Simulation summary

tin hafnium niobium sulfide (SnHfNb$_{2}$S$_{8}$) in P3m1 by PBE+D3(BJ) → lattice parameter along the a axis 3.488 Å, cell length c 23.02 Å
BiSb$_{3}$SeTe$_{5}$ in Cm, I substitutional on Se (ISe), sublattice concentration 1/4 by PBE+D3(BJ) → lattice parameter along the a axis 7.431 Å, unit-cell parameter b 4.291 Å, cell length c 19.95 Å, average nearest-neighbor distance at the 6-coordinate dopant site 3.205 Å, ΔV/V (per-atom volumes) 1.506 %
SnSi$_{6}$Ge$_{7}$ in C2 by PBEsol → lattice parameter along the a axis 12.55 Å, unit-cell parameter b 5.617 Å, cell length c 8.878 Å, cell angle beta (conventional cell) 98.16 °
Pb2ZrTiO6 in P4mm by PBEsol → lattice parameter along the a axis 5.634 Å, cell length c 4.264 Å, calculated density 7.968 g/cm^3, mean NN distance 2.038 Å, average distance from Zr to its 6 nearest neighbors 2.101 Å
Li2KAgF4 in I-4 by PBE → lattice parameter along the a axis 5.540 Å, cell length c 7.392 Å
CdHgSSe in R3m by PBEsol → lattice parameter along the a axis 4.235 Å, cell length c 20.71 Å, calculated density 6.566 g/cm^3, mean NN distance 2.560 Å, minimum distance between any two atoms 2.526 Å
Pr2O2Se in P-3m1 by PBEsol → lattice parameter along the a axis 3.912 Å, cell length c 6.927 Å, calculated density 7.106 g/cm^3, mean NN distance 2.470 Å, minimum distance between any two atoms 2.334 Å [expt.: a = 4.011, c = 7.055 Å (diffraction), density = 6.65 g/cm³ (hexagonal)]
Nb4CN in P21/m, Hf substituting for Nb (next to 3 C), 6.25% Hf by r2SCAN → lattice parameter along the a axis 4.950 Å, unit-cell parameter b 3.129 Å, cell length c 10.85 Å, average nearest-neighbor distance at the 3-coordinate dopant site 2.251 Å, ΔV/V (per-atom volumes) 0.719 %
vanadium cobalt silicide (VCoSi) in F-43m by PBE → lattice parameter along the a axis 5.428 Å
Ti$_{2}$CN in I4$_{1}$/amd by r2SCAN → lattice parameter along the a axis 4.275 Å, cell length c 8.604 Å
InGaAsSb in R3m by PBE → lattice parameter along the a axis 4.386 Å, cell length c 21.49 Å, calculated density 5.307 g/cm^3, mean NN distance 2.589 Å, average distance from Ga to its 4 nearest neighbors 2.639 Å
Sr3NBi in Pm-3m by PBE → lattice parameter along the a axis 5.257 Å, calculated density 5.553 g/cm^3, mean NN distance 2.846 Å, average distance from Bi to its 12 nearest neighbors 3.717 Å [expt.: a = 5.207 Å (cubic antiperovskite)]
InAlPBi in Pm by r2SCAN → lattice parameter along the a axis 6.164 Å, unit-cell parameter b 4.294 Å, cell length c 8.612 Å
indium gallium arsenide (InGa$_{2}$As$_{3}$) in Imm2 by r2SCAN → lattice parameter along the a axis 4.102 Å, unit-cell parameter b 12.32 Å, cell length c 5.826 Å, calculated density 5.402 g/cm^3, mean NN distance 2.481 Å, minimum distance between any two atoms 2.453 Å
NbSi3C4 in P3m1 by PBEsol → lattice parameter along the a axis 3.142 Å, cell length c 10.57 Å
intermetallic SrCu$_{5}$ in P6/mmm, +3% biaxial strain in the (0001) plane by PBE → lattice parameter along the a axis 5.464 Å, cell length c 3.924 Å [expt.: unstrained SrCu5 (P6/mmm): a = 5.261, c = 4.058 Å (diffraction)]
TiSi in Cmmm, under +1.2% of biaxial strain in the (100) plane by PBEsol → lattice parameter along the a axis 3.570 Å, unit-cell parameter b 4.176 Å, cell length c 3.831 Å
hafnium tungsten nitride (HfWN$_{2}$) in P-6m2, C substitutional on N (CN), sublattice concentration 1/18 by PBE → lattice parameter along the a axis 2.969 Å, cell length c 5.744 Å, average nearest-neighbor distance at the 7-coordinate dopant site 2.282 Å, ΔV/V (per-atom volumes) 0.110 %
hafnium zirconium nitride (Hf$_{4}$ZrN$_{5}$) in Immm, O substitutional on N (ON) (site 3 of 3), O doping level: 10% by r2SCAN → lattice parameter along the a axis 3.205 Å, unit-cell parameter b 4.524 Å, cell length c 16.02 Å, average nearest-neighbor distance at the 6-coordinate dopant site 2.337 Å, ΔV/V (per-atom volumes) 0.133 %
half-Heusler TaRuSb, vanadium substitutional on Ta, sublattice concentration 1/8 by PBEsol → lattice parameter along the a axis 6.107 Å, average nearest-neighbor distance at the 4-coordinate dopant site 2.627 Å, ΔV/V (per-atom volumes) -0.797 %
MgZn3O4 in P3m1, Cl substituting for O (site 1 of 4), 1 in 16 by PBE → lattice parameter along the a axis 3.337 Å, cell length c 10.65 Å, average nearest-neighbor distance at the 4-coordinate dopant site 2.432 Å, ΔV/V (per-atom volumes) 4.411 %
LaRu2Si2 in I4/mmm by PBEsol → lattice parameter along the a axis 4.201 Å, cell length c 9.864 Å, calculated density 7.576 g/cm^3, mean NN distance 2.549 Å, minimum distance between any two atoms 2.377 Å [expt.: a = 4.22, c = 9.951 Å (diffraction)]
lead cadmium telluride (Pb$_{3}$Cd$_{2}$Te$_{5}$) in C2/m by PBEsol → lattice parameter along the a axis 14.64 Å, unit-cell parameter b 4.441 Å, cell length c 10.81 Å, cell angle beta (conventional cell) 118.9 °
hafnium silicide (HfSi$_{2}$), slab cut parallel to the (110) plane, roughly 11 angstroms thick by PBE → lattice parameter along the a axis 3.663 Å, unit-cell parameter b 7.520 Å, mean NN distance 2.528 Å, distance between the outermost atomic planes 9.458 Å
Sc5InN6 in Cmmm, O substituting for N (site 3 of 4), 1 in 12 by PBEsol → lattice parameter along the a axis 4.499 Å, unit-cell parameter b 13.47 Å, cell length c 4.515 Å, average nearest-neighbor distance at the 6-coordinate dopant site 2.299 Å, ΔV/V (per-atom volumes) -0.371 %
barium titanium telluride (BaTiTe$_{3}$) in P6$_{3}$/mmc by r2SCAN → lattice parameter along the a axis 7.688 Å, cell length c 6.370 Å, calculated density 5.786 g/cm^3, mean NN distance 2.990 Å, average distance from Ba to its 12 nearest neighbors 3.847 Å
In$_{6}$P$_{5}$Sb in Pm, Pb substitutional on In (PbIn) (site 6 of 6), sublattice concentration 1/12 by PBE → lattice parameter along the a axis 7.484 Å, unit-cell parameter b 4.332 Å, cell length c 10.56 Å, average nearest-neighbor distance at the 4-coordinate dopant site 2.735 Å, ΔV/V (per-atom volumes) 1.936 %
Ga$_{2}$BAs$_{3}$ in Imm2 by PBE → lattice parameter along the a axis 3.821 Å, unit-cell parameter b 11.52 Å, cell length c 5.513 Å, calculated density 5.133 g/cm^3, mean NN distance 2.236 Å, minimum distance between any two atoms 2.094 Å
Pb3S2Se in C2/m, Bi substituting for Pb (next to 3 S and 3 Se), 5.56% Bi by PBEsol → lattice parameter along the a axis 18.37 Å, unit-cell parameter b 4.210 Å, cell length c 8.467 Å, average nearest-neighbor distance at the 6-coordinate dopant site 2.905 Å, ΔV/V (per-atom volumes) -0.160 %
Ga6P2As3Sb in P3m1, Sn substituting for Ga (site 1 of 6), 1 in 18 by PBEsol → lattice parameter along the a axis 4.018 Å, cell length c 19.86 Å, average nearest-neighbor distance at the 4-coordinate dopant site 2.628 Å, ΔV/V (per-atom volumes) 1.773 %
TaWSSe$_{3}$ in P3m1, Sb substitutional on Ta (SbTa), sublattice concentration 1/4 by PBE+D3(BJ) → lattice parameter along the a axis 3.348 Å, cell length c 12.65 Å, average nearest-neighbor distance at the 6-coordinate dopant site 2.739 Å, ΔV/V (per-atom volumes) 2.555 %
rhombohedral BaTiO3 in R3m by LDA → lattice parameter along the a axis 5.601 Å, cell length c 6.872 Å, calculated density 6.222 g/cm^3, mean NN distance 2.067 Å, average distance from Ti to its 6 nearest neighbors 1.984 Å [expt.: a = 5.656, c = 6.953 Å (diffraction); BaTiO3 (P4mm): density = 6012 kg/m³]